Calculated properties

HgInNiO4 (space group Imma, orthorhombic) by PBE+U => volume 13.3 Å³ per atom
NbSn2 (space group Fddd) by DFT-PBEsol => volume 22.0 Å³ per atom [experimental value: volume 22.12 Å³/atom (diffraction)]
Sr3P4 (space group Fdd2, orthorhombic) by DFT-PBE => volume 26.6 Å³ per atom [experimental value: volume 25.90 Å³/atom (diffraction)]
HfZr3O8 (space group I-42m, tetragonal), (001) plane strained biaxially by +1.5% by DFT-PBE => volume 11.8 Å³ per atom